First-principles data

Compound	Symmetry	Case	Theory	Remark	Result	observed
(10$\bar{1}$0) MnCdTe$_{2}$ surface	No. 164	thickness t = 7.3 Å	PBE	not the ground state	γ$_{surf}$ 0.23 J m⁻²	-
GaAlNAs	R3m	(11-20) surface, 3.6 Å film	PBE	-	calculated band gap 2.03 eV	-
SeO3	Pnma	-	PBE	-	mean atomic volume 10.5 Å^3/atom	SeO3 (P-421c): volume = 15.32 Å³/atom (diffraction)
SnGe2CSi8	C2	-	LDA	-	mean atomic volume 19.1 Å^3/atom	-
FeSe	No. 129	2D slab, 2-layer-thick film	LDA	doubtful	work function Φ 4.58 eV	FeSe (P4/nmm): work function = 5.05 eV (on the (001) face, by laser photoemission, on a cleaved crystal)
(001) FeSi-type AlPt surface	-	thickness t = 4.9 Å	r2SCAN	doubtful: it includes the strain energy of another functional's geometry	γ$_{surf}$ 1.51 J m⁻²	-
monoclinic NbW2SiGe5	Cm	-	LDA	-	electronic density of states near the Fermi level (within about 0.2 eV) 0.316 states/eV per atom	-
WMoS2Te2	P3m1	-	LDA	-	calculated energy gap between occupied and unoccupied states 0.109 eV	-
TaSi2	I4/mmm	(110) surface, 9.3 Å film	PBE	-	electronic density of states near the Fermi level (within about 0.2 eV) 0.593 states/eV per atom	-
TaSi$_{4}$C$_{5}$	No. 156	-	PBE	-	electronic density of states near the Fermi level (within about 0.4 eV) 0.206 states/eV per atom	-
Ti$_{4}$C$_{3}$N	No. 166	B incorporated on the N sublattice (B$_{N}$), site fraction 1/4	PBEsol	-	electronic density of states near the Fermi level (within about 0.4 eV) 0.188 states/eV per atom	-
Ga$_{6}$IrCo	No. 31	-	PBEsol	-	mean atomic volume 16.4 Å^3/atom	-